* cubic Ba4TiP4 [P-43n]: r2SCAN+rVV10 ΔEf -1.32 eV per atom
* tetragonal Pd12SnBi3 [P4/mmm]: DFT (r2SCAN) ΔEf -0.28 eV per atom
* orthorhombic CaPtGa [Pnma]: DFT (r2SCAN) ΔEf -0.99 eV per atom
* SrRu2P2 [I4/mmm]: DFT (r2SCAN) ΔEf -1.04 eV per atom
* LiNbO3-type ZnSnO3 [R3c]: r2SCANh ΔEf -1.75 eV per atom
* Cs2CoO3 [Cmce]: DFT (r2SCAN) ΔEf -1.47 eV per atom
* hexagonal GdInO3 [P63/mmc]: DFT (r2SCAN) ΔEf -2.77 eV per atom
* Mg4VO5 [C2/m]: r2SCAN+rVV10 ΔEf -2.89 eV per atom
* clausthalite (PbSe): optB86b-vdW ΔEf -0.56 eV per atom; vs measured: formation enthalpy -102.9 kJ/mol (298 K)
* Zr8In4N5 [P3m1], no spin: DFT (r2SCAN) ΔEf -1.17 eV per atom
* rhombohedral OsRh36Sn23 [R3]: DFT (r2SCAN) ΔEf -0.30 eV per atom
* orthorhombic Si2Te [Cmcm]: optB86b-vdW ΔEf 0.03 eV per atom
* orthorhombic LiCdBi [Pnma], no spin: r2SCAN+rVV10 ΔEf -0.27 eV per atom
* hexagonal Ti2Nb2SiC3 [P63/mmc]: DFT (r2SCAN) ΔEf -0.81 eV per atom
* LaRhO3 [Cmcm]: DFT (r2SCAN) ΔEf -2.33 eV per atom
* tetragonal RbRu2S2 [I4/mmm]: DFT (r2SCAN) ΔEf -0.69 eV per atom
* cubic MgRh2S4 [Fd-3m]: DFT (r2SCAN) ΔEf -0.89 eV per atom
* CdIn4P4S [R3m]: r2SCAN+rVV10 ΔEf -0.43 eV per atom
* triclinic TiNbSbO6 [P-1]: r2SCANh ΔEf -2.65 eV per atom
* monoclinic RbZnBr3 [P21]: DFT (r2SCAN) ΔEf -1.46 eV per atom
* rhombohedral AlSiSe [R-3m]: DFT (r2SCAN) ΔEf -0.59 eV per atom
* ilmenite-type ZnGeO3: r2SCANh ΔEf -1.78 eV per atom
* orthorhombic Na2HPO3·5H2O [Pmn21]: DFT (r2SCAN) ΔEf -1.35 eV per atom; vs measured: formation enthalpy -2897 kJ/mol for Na2HPO3(H2O)5 (298 K)
* Sc3RhO6 [Ia-3]: DFT (r2SCAN) ΔEf -3.09 eV per atom
* kesterite Cu2ZnSnS4: DFT (r2SCAN) ΔEf -0.57 eV per atom; vs measured: formation enthalpy -468 kJ/mol, or -0.606 eV per atom (at 298 K, by reaction calorimetry from simple sulphides)
* ScCrO3 [Pnma]: r2SCAN+U+rVV10 ΔEf -3.16 eV per atom
* Y12Bi3AsO28 [C2/m]: r2SCANh ΔEf -3.04 eV per atom
* orthorhombic HfTiSb [Pnma]: DFT (r2SCAN) ΔEf -0.59 eV per atom
* cubic La3PI3 [I4132]: DFT (r2SCAN) ΔEf -1.71 eV per atom
* triclinic Zr6CuO [P-1]: r2SCAN+rVV10 ΔEf -0.74 eV per atom
* Ca3Se2Cl2 [R-3m]: r2SCAN+rVV10 ΔEf -2.52 eV per atom
* cubic Y12Co6Ag [Im-3]: DFT (r2SCAN) ΔEf -0.08 eV per atom